Computed values

1. anti-bixbyite Mg3N2, Ge at the Mg position, 1-in-24 replacement: HSE06 calculated max. energy gap near EF 1.163 eV, calculated occupied-unoccupied gap 1.085 eV [experiment: undoped Mg3N2 (Ia-3): band gap 2.8 eV]
2. Ba3NiSb2O9 (space group P-3m1), neutral missing O atom (next to 1 Ni and 1 Sb), 30-atom host supercell: PBE0 calculated max. energy gap near EF 1.450 eV, calculated occupied-unoccupied gap 1.450 eV, M_tot per cell 4 μB, maximum site-projected spin moment 1.770 μB
3. In2Ga2P3As (space group Pm), neutral In on the Ga site (site 2 of 4), 32-atom host supercell: HSE06 calculated max. energy gap near EF 1.270 eV, calculated occupied-unoccupied gap 1.270 eV
4. rhombohedral Bi2Se3 (space group R-3m), V substituting for Bi, 1 in 14: HSE06 (remark: doubtful) calculated max. energy gap near EF 1.080 eV, calculated occupied-unoccupied gap 1.080 eV [experiment: undoped Bi2Se3 (quintuple-layer structure, R-3m): band gap 0.3 eV (ARPES)]
5. yttrium aluminum garnet (Y3Al5O12): DD-RSH-CAM calculated max. energy gap near EF 8.264 eV, calculated occupied-unoccupied gap 8.264 eV [experiment: optical gap 6.9 eV (295 K, host exciton peak)]
6. Zn4S3Se (space group Cm): r²SCAN calculated max. energy gap near EF 2.311 eV, calculated occupied-unoccupied gap 2.311 eV
7. In4AlP2As3 (space group Imm2), neutral missing P atom (next to 4 In), 30-atom host supercell: HSE06 calculated max. energy gap near EF 0.946 eV, calculated occupied-unoccupied gap 0.000 eV
8. Cu2CdSiS4 (space group Pmn21): SG4 calculated max. energy gap near EF 1.112 eV, calculated occupied-unoccupied gap 1.112 eV [experiment: band gap 2.45 eV (orthorhombic)]